Formula & Symmetry & System & experiment & Theory & Remark & Result \\
\hline
wurtzite ZnO & P63mc & +2.4% uniaxial strain along [0001] & unstrained ZnO (P63mc): volume = 11.90 Å³/atom (298 K, diffraction) & r2SCAN & - & volume 11.9 Å³/atom \\
2H-SiGe & - & +1.5% biaxial strain in the (0001) plane & - & SCAN & - & volume 21.6 Å³/atom \\
In3GaSe4 & P3m1 & -2% biaxial strain in the (0001) plane & - & HSE06@PBE & - & calculated smallest direct gap 1.361 eV \\
SiTa & I-4m2 & - & - & PET-OMat-S (machine-learned potential) & - & volume 16.8 Å³/atom \\
trigonal RuNbP2 & P3m1 & at 6 GPa & - & PBE & - & density of states within about 0.2 eV of the Fermi level 0.836 states/eV per atom; mean Fermi velocity 3.535 10⁵ m/s \\
cubic Co3O4 & - & -1.5% biaxial strain in the (001) plane & Co3O4 (spinel, Fd-3m): ordered moment = 3.26 μB (for Co, 4.2 K, Co2+ on tetrahedral A sites) & PBE & - & largest spin moment on one atom 2.272 μB; energy relative to the unstrained cell 4.122 meV/atom; mean in-plane stress, positive in tension -4.488 GPa \\
trigonal ZrSSe & P3m1 & - & ZrSSe (P-3m1): band gap = 1.46 eV (single crystal, n-type, approximate) & r2SCAN+D3(BJ) & - & calculated band gap 0.92 eV \\
orthorhombic NbW6 & Fmmm & - & - & GFN1-xTB (tight binding) & - & lowest optical phonon at the zone centre (negative if imaginary) 44.20 cm⁻¹ \\
rhombohedral Hg7S4Se3 & R3m & - & - & PET-MAD-S 1.6+D3(BJ) (machine-learned potential) & - & bulk modulus 52 GPa \\
WSe2 & - & freestanding sheet & - & LAK & - & ionization potential 5.20 eV \\
In2BSb3 & Imm2 & +2.4% uniaxial strain along [001] & - & r2SCAN & - & longest distance from B to its first shell of neighbours 2.461 Å; mean transverse strain -0.741 % \\
trigonal BaSrHgAs2 & P3m1 & +4.5% uniaxial strain along [1-100] & - & PBEsol & doubtful & density of states within about 0.2 eV of the Fermi level 0.131 states/eV per atom \\
MgTe & P63mc & - & - & PET-OMat-S (machine-learned potential) & - & volume 34.5 Å³/atom \\
stannite Cu2ZnSnSe4 & - & -1.5% biaxial strain in the (100) plane & unstrained Cu2ZnSnSe4 (I-42m): volume = 22.93 Å³/atom (diffraction) & PBEsol & - & volume 22.5 Å³/atom \\
ZrTi3O8 & Cm & -3% biaxial strain in the (100) plane & - & GFN1-xTB (tight binding) & doubtful & hole mass (harmonic mean over directions) 3.612 m_e \\
cubic Rb2PtI6 & - & +3% biaxial strain in the (001) plane & - & PET-MAD-S 1.6+D3(BJ) (machine-learned potential) & - & energy relative to the unstrained cell 3.198 meV/atom; mean in-plane stress, positive in tension 0.351 GPa \\
orthorhombic GeSi4C & Imm2 & +2% uniaxial strain along [001] & - & r2SCAN & - & density of states within about 0.2 eV of the Fermi level 0.031 states/eV per atom \\
AlBNP & P-6m2 & +2% uniaxial strain along [11-20], other dimensions held & - & PBE+D3(BJ) & - & energy relative to the unstrained cell 7.470 meV/atom; uniaxial stress, positive in tension 8.504 GPa \\
monoclinic Cs6Fe2O5 & C2/m & - & - & r2SCAN & - & magnetic moment 0.00 μB/atom \\
trigonal ZrSnSSe3 & P3m1 & - & - & PBE+D3(BJ) & - & formation energy -0.93 eV/atom \\
rock-salt NaBr & Fm-3m & at 3 GPa & NaBr (rock-salt, Fm-3m) at ambient pressure: band gap = 7.5 eV (approximate) & HSE06@PBE & - & calculated band gap 5.69 eV \\
monoclinic PtNi2IrGe2Si2 & Pm & - & - & PBEsol & - & density 10.58 g/cm³; mean distance to the nearest neighbour 2.345 Å; lattice constant a 5.410 Å; lattice constant b 3.450 Å; lattice constant c 5.936 Å; β of the conventional cell 90.16 ° \\
rhombohedral In5P4As & R3m & - & - & LDA & - & calculated band gap 0.28 eV \\
β-Sn3N4 & - & - & - & SevenNet-l3i5 (machine-learned potential) & - & formation energy 0.26 eV/atom \\
rhombohedral FeCoSi4 & R-3m & - & - & PBE & - & volume 12.9 Å³/atom \\
rhombohedral Pd3In3Sn2 & R3m & - & - & PBE & - & volume 22.7 Å³/atom \\
rhombohedral GeSb2S2Te2 & R3m & +2% biaxial strain in the (0001) plane & - & rVV10 & - & hole mass (harmonic mean over directions) 0.408 m_e; energy relative to the unstrained cell 5.538 meV/atom; mean in-plane stress, positive in tension 1.538 GPa \\
Sr2RuSnO6 & P4/mmm & - & - & AM05 & doubtful & volume 12.9 Å³/atom \\
VTe2 & - & freestanding sheet & - & PBEsol & - & mean in-plane Young's modulus of the sheet 49.75 N/m; largest spin moment on one atom 0.282 μB \\
tetragonal ZrGa3 & I4/mmm & - & - & PBE & - & formation energy -0.50 eV/atom \\
trigonal Sc2YN3 & P-3m1 & - & - & LDA & - & density of states within about 0.2 eV of the Fermi level 0.035 states/eV per atom \\
orthorhombic ZnGeN2 & Pna21 & +1.5% biaxial strain in the (001) plane & unstrained ZnGeN2 (Pna21): band gap = 3.2 eV & HSE06@PBE & - & calculated band gap 3.04 eV \\